First-principles data

- GaAl3O6 in Cm: HSE06@PBE calculated direct gap E_g,dir 5.956 eV; vs lab value: GaAl3O6 (alloy, R-3c): band gap 7.88 eV (film, XPS energy-loss onset)
- ScBiAl2O6 in I-42m, at 5 GPa: GLLB-SC calculated bandgap 5.0 eV